MgO8Si2Zn3 [C2], Va_O^0 center (site 1 of 4), cell size N_atoms = 28 by B3LYP → computed largest spacing between adjacent energy levels near the Fermi level 4.595 eV, computed HOMO-LUMO energy gap ΔEHL 4.595 eV
BaO6PbZr2 [Cm] by TASK → computed largest spacing between adjacent energy levels near the Fermi level 4.628 eV, computed HOMO-LUMO energy gap ΔEHL 4.628 eV
wurtzite SeZn by HSE06 → computed largest spacing between adjacent energy levels near the Fermi level 2.462 eV, computed HOMO-LUMO energy gap ΔEHL 2.462 eV; vs experiment: band gap = 2.83 eV (wurtzite, 300 K)
MgO5Zn4 [Immm], Cd_Zn center (site 1 of 2), 1 out of 20 by vdW-DF3-opt2 → computed largest spacing between adjacent energy levels near the Fermi level 1.180 eV, computed HOMO-LUMO energy gap ΔEHL 1.180 eV; vs experiment: Mg0.2Zn0.8O (wurtzite, P63mc): band gap = 3.58 eV (film, 300 K, UV-Vis transmittance and reflectance)
CaGaLiN2 [P21/c], P_N center (site 2 of 2), 1 out of 16 by SOGGA → computed largest spacing between adjacent energy levels near the Fermi level 1.972 eV, computed HOMO-LUMO energy gap ΔEHL 1.972 eV
InO4P [I41/amd], Va_P^0 center, cell size N_atoms = 36 by DD-r2SCANH (remark: doubtful) → computed largest spacing between adjacent energy levels near the Fermi level 4.248 eV; vs experiment: undoped InO4P (orthorhombic, Cmcm): band gap = 4.5 eV
Ga7P4As2Sb [Cm], neutral Ga vacancy (site 7 of 7), 42-atom cell by HSE12 (remark: doubtful: the moment doesn't fit the electron count, so bands are partly filled on this k-mesh) → computed largest spacing between adjacent energy levels near the Fermi level 0.531 eV, computed HOMO-LUMO energy gap ΔEHL 0.000 eV, total spin moment ms of the cell 1.5 Bohr magnetons, largest on-site spin moment 0.332 Bohr magnetons
Ge2O7SnZn [C2], Sb_Sn center, 1 out of 4 by HSE06 → computed largest spacing between adjacent energy levels near the Fermi level 3.605 eV, computed HOMO-LUMO energy gap ΔEHL 0.000 eV
CaHfO3 [Cmcm] by HSE06 → computed largest spacing between adjacent energy levels near the Fermi level 5.641 eV, computed HOMO-LUMO energy gap ΔEHL 5.641 eV
LiLa2FeO6 [R-3], P substituting for Fe, 1 in 4 by r2SCAN (remark: not the ground state) → computed largest spacing between adjacent energy levels near the Fermi level 1.301 eV, computed HOMO-LUMO energy gap ΔEHL 1.301 eV
Ga4Al2PAs5 [R3], Te substituting for As (site 2 of 3), 1 in 20 by HSE06 → computed largest spacing between adjacent energy levels near the Fermi level 1.594 eV, computed HOMO-LUMO energy gap ΔEHL 0.000 eV
GaS [R-3m], Sb_S center, 1 out of 26 by r2SCAN+D3(BJ) → computed largest spacing between adjacent energy levels near the Fermi level 1.680 eV, computed HOMO-LUMO energy gap ΔEHL 0.000 eV; vs experiment: GaS (3-layer polytype, R-3m): band gap = 2.55 eV (film, room-temperature photoluminescence)
Mo3Se5Te3W [P1], As_Te center (next to 2 Mo and 1 W), 1 out of 6 by LDA → computed largest spacing between adjacent energy levels near the Fermi level 0.611 eV, computed HOMO-LUMO energy gap ΔEHL 0.000 eV
CsLiMgS2 [C2/m], Va_S^0 center (5-fold site), cell size N_atoms = 30 by DSH (remark: doubtful) → computed largest spacing between adjacent energy levels near the Fermi level 3.092 eV
Al5Ga2N7 [Imm2] by mBJ → computed largest spacing between adjacent energy levels near the Fermi level 4.300 eV, computed HOMO-LUMO energy gap ΔEHL 4.300 eV
InGa2Al5As8 [Cm] by HSE06 → computed largest spacing between adjacent energy levels near the Fermi level 1.799 eV, computed HOMO-LUMO energy gap ΔEHL 1.799 eV
HfSSe [P1], As_Se center (site 1 of 5), 1 out of 10 by HSE06+D3(BJ) (remark: doubtful: the moment doesn't fit the electron count, so bands are partly filled on this k-mesh) → computed largest spacing between adjacent energy levels near the Fermi level 0.684 eV, computed HOMO-LUMO energy gap ΔEHL 0.000 eV, total spin moment ms of the cell 0.500 Bohr magnetons, largest on-site spin moment 0.135 Bohr magnetons
Al5InP2Sb4 [P1] by OFR2 → computed largest spacing between adjacent energy levels near the Fermi level 0.512 eV, computed HOMO-LUMO energy gap ΔEHL 0.512 eV
β-B2O3 [Cmc21], Br substituting for O (3-fold site), 1 in 18 by HSE06 → computed largest spacing between adjacent energy levels near the Fermi level 4.772 eV, computed HOMO-LUMO energy gap ΔEHL 2.261 eV, total spin moment ms of the cell 1 Bohr magnetons, largest on-site spin moment 0.144 Bohr magnetons; vs experiment: undoped B2O3 (amorphous): optical gap = 7.2 eV (UV absorption edge)
O6SnTa2 [C2/c] by HSE06 → computed largest spacing between adjacent energy levels near the Fermi level 3.128 eV, computed HOMO-LUMO energy gap ΔEHL 3.128 eV
HgTe4Zn3 [Pm] by HSE06 → computed largest spacing between adjacent energy levels near the Fermi level 1.420 eV, computed HOMO-LUMO energy gap ΔEHL 1.420 eV
MgS5SeZn5 [P3m1] by HSE06 → computed largest spacing between adjacent energy levels near the Fermi level 2.707 eV, computed HOMO-LUMO energy gap ΔEHL 2.707 eV
Ge7SSe5Te [Cm] by r2SCAN → computed largest spacing between adjacent energy levels near the Fermi level 0.314 eV, computed HOMO-LUMO energy gap ΔEHL 0.314 eV
AlAs2In3Sb2 [Pmm2], Sn_As center (next to 4 In), 1 out of 8 by HSE06 → computed largest spacing between adjacent energy levels near the Fermi level 0.309 eV, computed HOMO-LUMO energy gap ΔEHL 0.000 eV
AlGa7Sb8 [Pmm2], Al_Ga^0 center (site 3 of 5), cell size N_atoms = 32 by MS0 → computed largest spacing between adjacent energy levels near the Fermi level 0.434 eV, computed HOMO-LUMO energy gap ΔEHL 0.434 eV
Hg2Te7Zn5 [Cm], Al_Zn center (site 3 of 5), 10% Al-doped by HSE06 → computed largest spacing between adjacent energy levels near the Fermi level 1.106 eV, computed HOMO-LUMO energy gap ΔEHL 0.000 eV
AlGa6P7 [I-4m2] by r2SCAN → computed largest spacing between adjacent energy levels near the Fermi level 1.815 eV, computed HOMO-LUMO energy gap ΔEHL 1.815 eV
Al3As2Ga3P4 [Cm], Va_Al^0 center (next to 4 P), cell size N_atoms = 36 by r2SCAN (remark: doubtful: the moment doesn't fit the electron count, so bands are partly filled on this k-mesh) → computed largest spacing between adjacent energy levels near the Fermi level 1.433 eV, computed HOMO-LUMO energy gap ΔEHL 0.000 eV
Be2MgSe3 [Cc] by HSE06 → computed largest spacing between adjacent energy levels near the Fermi level 3.531 eV, computed HOMO-LUMO energy gap ΔEHL 3.531 eV
wolframite-type NbO4Sc [P2/c], Ga_Nb center, 1 out of 4 by DD-r2SCANH → computed largest spacing between adjacent energy levels near the Fermi level 2.520 eV, computed HOMO-LUMO energy gap ΔEHL 2.451 eV, total spin moment ms of the cell 2 Bohr magnetons, largest on-site spin moment 0.736 Bohr magnetons; vs experiment: undoped NbO4Sc (monoclinic wolframite-type, P2/c): band gap = 4.8 eV (powder, UV-vis diffuse reflectance)
monoclinic WO3 [P21/c], Zr substituting for W (site 2 of 2), 1 in 8 by HSE06 (remark: doubtful: the moment doesn't fit the electron count, so bands are partly filled on this k-mesh) → computed largest spacing between adjacent energy levels near the Fermi level 2.091 eV, computed HOMO-LUMO energy gap ΔEHL 0.000 eV, total spin moment ms of the cell 1 Bohr magnetons, largest on-site spin moment 0.345 Bohr magnetons; vs experiment: undoped WO3 (monoclinic, P21/c): band gap = 2.8 eV
MgO6PoSr2 [C2/m] by WC → computed largest spacing between adjacent energy levels near the Fermi level 3.129 eV, computed HOMO-LUMO energy gap ΔEHL 1.073 eV